Computed values

We ran DFT (PBE) on TiAl2 (space group Cmmm) and found that its average volume per atom is 15.9 A^3/atom. In the lab, it shows a volume of 16.09 Å³/atom (diffraction).
We ran DFT (PBEsol) on O5Ta2 (space group Cmmm) and found that its average volume per atom is 13.8 A^3/atom. Experimentally, O5Ta2 (Pmmm) has a volume of 12.73 Å³/atom (diffraction).
We ran PET-OMat-S+D3(BJ) (machine-learned potential) on ordered Ga0.6Al0.4P (space group R3m) and found that its average volume per atom is 20.2 A^3/atom.
When AgAlCo4Ta2 (space group Cmmm) is calculated with PET-OMat-S (machine-learned potential), the average volume per atom is 13.5 A^3/atom.
When CoFeNi (space group Imm2) is calculated with DFT-LDA, the average volume per atom is 10.2 A^3/atom.
We ran DFT-LDA on 4H-CSi (space group P63mc) and found that its average volume per atom is 10.1 A^3/atom. Experimentally, CSi (R3m) has a volume of 10.33 Å³/atom (diffraction).
We ran SevenNet-l3i5 (machine-learned potential) on AlLaO3 (space group C2/m) and found that its average volume per atom is 14.4 A^3/atom. When AlLaO3 (Pm-3m) is measured, the volume is 11.11 Å³/atom (diffraction).
We ran DFT (PBEsol) on ordered In0.8Ga0.2As (space group Imm2) and found that its average volume per atom is 27.0 A^3/atom.